DFT results

Task: estimate the PBEsol result for an atomically thin sheet of zirconium ditelluride (ZrTe2) (biaxial strain ε∥ = +1.5%).
Answer: D(E) averaged from about 0.2 eV below to about 0.2 eV above EF 0.308 states/eV per atom and mean in-plane 2D stress (positive = tensile) 0.732 N/m

Q: What does GFN1-xTB (tight binding) give for gallium nitride (GaN) (space group Fmm2) (at 1.5 GPa)?
A: The average volume per atom is 13.6 Å³ per atom.
In the lab, GaN (P63mc) at ambient pressure shows a volume of 11.52 Å³/atom (diffraction).

Q: What does PBE+D3(BJ) give for tungsten trisulfide (WS3) (space group P4/nmm) (at 2 GPa)?
A: The volume strain εV is -6.509 %.

Task: estimate the LDA result for CeYCo4Si4 (space group C2/m) ((001)-plane biaxial strain: +2%).
Answer: E_strained − E_unstrained 9.960 meV atom⁻¹ and avg. in-plane stress (+ = tension) 5.668 GPa

Q: What does PBEsol give for Ag3Cu3Sn2 (space group Amm2) ((001)-plane biaxial strain: +1.6%)?
A: The longest Ag–X distance (X = first-shell neighbor) is 3.004 angstrom and the lattice strain perpendicular to the (001) planes is -2.175 %.

Task: estimate the r2SCAN result for Ga7BP8 (space group Pm).
Answer: ρ_calc 4.081 g cm⁻³, mean distance to the closest neighbouring atom 2.237 angstrom, a 6.199 angstrom, b 7.533 angstrom, c-axis lattice parameter 6.506 angstrom and β angle of the conventional unit cell 90.02 degrees

Task: estimate the r2SCAN result for Ge2SSe (space group P4/mmm).
Answer: B0 65 GPa

Task: estimate the PBEsol result for TaFe2 (space group Fd-3m).
Answer: ρ_calc 12.93 g cm⁻³, mean distance to the closest neighbouring atom 2.505 angstrom, a 6.698 angstrom and average Ta-site bond length (16 nearest neighbors) 2.808 angstrom

Task: estimate the LDA result for Ta2NbMoP4 (space group P3m1).
Answer: D(E) averaged from about 0.2 eV below to about 0.2 eV above EF 0.315 states/eV per atom

Task: estimate the GW (G0W0@PBE) result for WMoTe4 (space group P-6m2).
Answer: calculated smallest valence-to-conduction band gap at the same k-point 1.287 eV

Q: What does Stillinger-Weber (force field) give for Cd2Hg2SeTe3 (space group R3m) ((0001)-plane biaxial strain: -0.75%)?
A: The average volume per atom is 32.1 Å³ per atom.

Q: What does PBE give for In3AlO6 (space group R3)?
A: The effective mass of electrons is 0.20 m_0.

Task: estimate the PBE+D3(BJ) result for VPtSe4 (space group C2/m) (+2.4% biaxial strain in the (100) plane).
Answer: magnetization M 0.22 μ_B/atom

Q: What does SevenNet-l3i5 (machine-learned potential) give for Mg2PBr (space group P3m1) (-2.4% biaxial strain in the (0001) plane)?
A: The E_strained − E_unstrained is 10.09 meV atom⁻¹ and the avg. in-plane stress (+ = tension) is -2.974 GPa.

Q: What does PBEsol give for Ga3NPAs (space group P3m1) ((11-20)-plane biaxial strain: -1.2%)?
A: The D(E) averaged from about 0.2 eV below to about 0.2 eV above EF is 0.085 states/eV per atom, the E_strained − E_unstrained is 2.553 meV atom⁻¹ and the avg. in-plane stress (+ = tension) is -2.105 GPa.

Q: What does PBE give for SnWTe8 (space group P422) (remark: without LO-TO splitting)?
A: The highest optical phonon frequency at Γ is 161 cm⁻¹.

Q: What does PET-MAD-S 1.6 (machine-learned potential) give for fluorite-type CoSi2 (space group Fm-3m) (+3% shear strain between [001] and [110]) (remark: without LO-TO splitting)?
A: The highest optical phonon frequency at Γ is 316 cm⁻¹.

Q: What does MACE-MPA-0 (machine-learned potential) give for MnCo3PbSi3 (space group R3)?
A: The minimum optical phonon frequency ω_min at the Γ point (imaginary modes negative) is 102.8 cm⁻¹.

Task: estimate the SevenNet-0 (machine-learned potential) result for AgCrSeTe (space group R3m) (+1.5% biaxial strain in the (0001) plane).
Answer: E_strained − E_unstrained 2.600 meV atom⁻¹ and avg. in-plane stress (+ = tension) 1.142 GPa

Task: estimate the PBEsol result for Ba2ZrTiO6 (space group P4/mmm) (+1.5% uniaxial strain along [110]).
Answer: average volume per atom 13.8 Å³ per atom

Task: estimate the r2SCAN result for Co3Ni2Si10 (space group Immm) ((001)-plane biaxial strain: +2%).
Answer: longest Ni–X distance (X = first-shell neighbor) 2.363 angstrom and lattice strain perpendicular to the (001) planes -1.543 %

Q: What does r2SCAN give for titanium digermanide (TiGe2) (space group Cmcm)?
A: The total energy with respect to the Immm structure is -181.5 meV atom⁻¹.

Q: What does PET-MAD-S 1.6 (machine-learned potential) give for Pb5STe4 (space group I4/mmm) (remark: without LO-TO splitting)?
A: The highest optical phonon frequency at Γ is 178 cm⁻¹.

Task: estimate the PBE0@PBE result for an atomically thin sheet of Sn2SSe (cell parameters taken from Ge2SSe).
Answer: electron affinity (EA) 2.62 eV